Simulation summary

Crystal & Symmetry & System & observed & Method & Remark & Result \\
\hline
Pb2GeSiO8 & C2/m & - & - & LDA & doubtful: the gap is so narrow that the bands may be inverted & electron effective mass 0.27 m_0 \\
Pb2SSe(11-20) surface & R-3m & film thickness 4.3 Å & - & PBEsol & - & IP 4.88 eV \\
Li2O6SbTa & R3 & neutral Li-site vacancy (site 1 of 2), supercell size: 40 atoms & - & PBEsol & - & total magnetization of the cell 0.994 μB; maximum atom-resolved spin moment 0.060 μB \\
CdHgSeTe & R3m & Al substituting for Cd, 1 in 7 & - & RPBE & doubtful: it includes the strain energy of another functional's geometry & energy of substitution -0.06 eV \\
D019 Ir3W & - & - & - & r2SCAN & - & theoretical bandgap energy 0.00 eV \\
polar orthorhombic O2Zr & - & neutral Zr-site vacancy, 24-atom supercell, O-rich conditions & - & PBEsol & doubtful & energy of formation 6.06 eV \\
O4SnTi & Pmmm & - & - & MACE-MPA-0 (machine-learned potential) & - & mean atomic volume 11.6 Å^3/atom \\
As2B3Sb & Imm2 & Ge-on-As substitution, on 1 of 10 sublattice sites & - & LDA & - & lattice parameter a 3.457 angstrom; b lattice parameter 10.39 angstrom; cell parameter along the c axis 4.914 angstrom; average bond length at the dopant site (4 nearest neighbors) 2.079 angstrom; lattice volume change on a per-atom basis -0.041 % \\
CdMgS4Zn2(010) surface & Cm & film thickness 3.9 Å & - & LDA & - & theoretical minimum direct band gap 2.987 eV \\
TiW2 & Fmmm & (001) surface, 20.0 Å film & - & PBE & - & average DOS within approximately ±0.2 eV of the Fermi level 1.025 states/eV per atom \\
HgZnSSe & P3m1 & (11-20) surface, 4.0 Å film & - & RPBE & doubtful: it includes the strain energy of another functional's geometry & E_surf 0.09 J/m^2 \\
dhcp Al & P63/mmc & (10-10) surface, 4.9 Å film & - & PBE & doubtful & average DOS within approximately ±0.2 eV of the Fermi level 0.454 states/eV per atom \\
AlN2Sc & Cm & Si-on-Al substitution (site 3 of 3), on 1 of 9 sublattice sites & - & r2SCAN & - & lattice parameter a 10.03 angstrom; b lattice parameter 3.004 angstrom; cell parameter along the c axis 8.691 angstrom; average bond length at the dopant site (6 nearest neighbors) 2.007 angstrom; lattice volume change on a per-atom basis -0.526 % \\
Al4GaP5 & Cm & Si-on-Al substitution (site 1 of 2), on 1 of 12 sublattice sites & - & PBE & - & energy of substitution 1.80 eV \\
Y2GeI2 & R-3m & sheet, 1 layer & - & PBE+D3(BJ) & - & EA 4.36 eV \\
Ga2SeS & - & neutral Se-on-S antisite in a sheet, 48-atom cell, from the pure elements & - & AM05 & doubtful: it includes the strain energy of another functional's geometry & energy of formation 0.02 eV \\
S2SeZn3 & P3m1 & - & - & PBEsol & - & theoretical widest band gap in the vicinity of the Fermi level 1.226 eV; theoretical HOMO-LUMO gap 1.226 eV \\
GeSi3Ti4 & Fmmm & Ga-on-Ge substitution, on 1 of 4 sublattice sites & - & r2SCAN+rVV10 & - & average DOS within approximately ±0.4 eV of the Fermi level 0.558 states/eV per atom \\
halite (ClNa) & - & - & band gap = 8.9 eV & GW (G0W0@PBE) & - & theoretical bandgap energy 7.83 eV \\
Sb2SrZn2 & P-3m1 & neutral Sr-site vacancy, supercell size: 30 atoms & - & PBEsol & - & average DOS within approximately ±0.4 eV of the Fermi level 0.222 states/eV per atom \\
As2Nb(100) surface & C2/m & film thickness 8.2 Å & bulk As2Nb (C2/m): band gap = 0 eV (a metal, no gap) & LDA & - & theoretical bandgap energy 0.00 eV \\
Al2AsP & R3m & neutral P antisite on the As site, +4.5% biaxial strain in the (0001) plane (cubic {111}), 28-atom supercell, referenced to the pure elements & - & PBEsol & - & energy of formation -0.15 eV \\
ilmenite-type LiNbO3 & R-3 & - & LiNbO3 (R3c): longitudinal speed of sound = 6570 m/s, transverse speed of sound = 3600 m/s, or 3.6 km/s (single crystal, quasi-shear wave, about 5 deg from Z axis in Y-Z plane), Debye temperature = 583 K (4 to 10 K, calorimetric, niobium-rich crystal, heat capacity); LiNbO3 (trigonal, R3c): Poisson's ratio = 0.258 (single crystal, 293 K, Hill average of single-crystal constants, adiabatic, resonance) & CHGNet 0.3.0 (machine-learned potential) & - & elastic stiffness coefficient c44 6.18 GPa; Poisson's ratio from the Hill-averaged bulk and shear moduli 0.380; vL (polycrystal) 4.587 km/s; vt (polycrystal) 2.015 km/s; θD from elastic constants 298.5 K \\
GeHfO4(001) surface & I41/a & film thickness 5.3 Å & - & revPBE & doubtful: it includes the strain energy of another functional's geometry & E_surf 0.78 J/m^2 \\